rVV10 run on orthorhombic Au2SnTe3 [Cmc2_1] (remark: doubtful: the cells may differ in a second way, such as a distortion that only some of them made, so their differences needn't come from the stated change) finished: calculated E_g = 0.00 eV
DFT-HSE06 run on trigonal Cs2LiGaCl6 [P-3m1] finished: calculated E_g = 4.94 eV
GW (G0W0 from PBEsol) run on monoclinic MgCd3TeS3 [Cm] finished: calculated E_g = 2.17 eV
TM run on tetragonal ScCu2Ga [P4/mmm] finished: calculated E_g = 0.00 eV
DFT-r2SCAN run on orthorhombic Be2Zn2STe3 [Pmm2] finished: calculated E_g = 1.98 eV
LDA (VWN) run on tetragonal VAu4 [I4/mmm], biaxial ε_∥ = -3%, (001) plane finished: calculated E_g = 0.00 eV
DFT (LDA) run on tetragonal Zn4SSe2Te [I-42m], -3% [001] uniaxial strain, lateral dimensions fixed finished: calculated E_g = 1.35 eV
vdW-DF3-opt2 run on PdPtAgGa [I4/mmm] finished: calculated E_g = 0.00 eV
MS-PBEl run on monoclinic Lu2AlSn3O6 [C2/m], in the unit cell of Lu2ScSn3O6 finished: calculated E_g = 0.00 eV
DFT-HSE06 run on orthorhombic Fr2Mn2BrCl5 [Amm2] (remark: not the ground state) finished: calculated E_g = 4.26 eV
PBE0 run on Ba3V2O8 [R-3m], +1.5% uniaxial strain along [1-100], other dimensions held finished: calculated E_g = 6.13 eV [experiment: unstrained Ba3V2O8 (R-3m): band gap = 3.8 eV (powder, diffuse reflectance)]
optB86b-vdW run on rhombohedral RbCd2BO3BrCl [R3] finished: calculated E_g = 2.47 eV